DFT results

1. NaAgAsCl6 (space group C2): LDA (remark: doubtful: it includes the strain energy of another functional's geometry) enthalpy of formation -0.94 eV/atom
2. Zn4SeS2Te (space group No. 82): PBEsol mean atomic volume 21.9 Å³/atom
3. La2PdGa (space group Amm2): SevenNet-l3i5 (machine-learned potential) (remark: doubtful: it relaxed to a cell whose proportions differ from the given one's by over 8%; without LO-TO splitting) top zone-centre optical mode 139 cm⁻¹
4. CsTl2InCl6 (space group R3): r2SCAN lowest zone-center optical phonon frequency (negative if imaginary) 28.88 cm⁻¹
5. Au2ZnSiS4 (space group No. 31): vdW-DF-cx calculated smallest direct gap 1.556 eV
6. CdZn4SeTe4 (space group No. 160), biaxially strained by +2.4% in the (10-10) plane: r2SCAN lowest zone-center optical phonon frequency (negative if imaginary) 27.23 cm⁻¹
7. Ca2RhGaN (space group No. 123): PET-OMat-S (machine-learned potential) mean atomic volume 19.3 Å³/atom
8. 4H-GaSe, under uniaxial strain of -1% in the [1-100] direction: vdW-DF-cx calculated band gap 0.99 eV; vs experiment: GaSe (P63mc): band gap = 3.5 eV (film, 1 layer, 77 K, scanning tunnelling spectroscopy)
9. K2TaNbO6 (space group Imm2), +2% biaxial strain in the (010) plane: N12 calculated smallest direct gap 2.387 eV
10. LaCuZnGa2 (space group No. 119): MACE-MPA-0 (machine-learned potential) elastic constant C44 41.76 GPa, ν (Hill average) 0.275, speed of sound (longitudinal, polycrystalline) 4.138 km s⁻¹, transverse acoustic velocity vT in polycrystalline form 2.304 km s⁻¹, Debye temperature ΘD from the average sound velocity 284.2 K
11. MgWSe4 (space group No. 13): r2SCAN (remark: without LO-TO splitting) top zone-centre optical mode 274 cm⁻¹
12. LaAlSn (space group P-6m2): MS1 calculated band gap 0.00 eV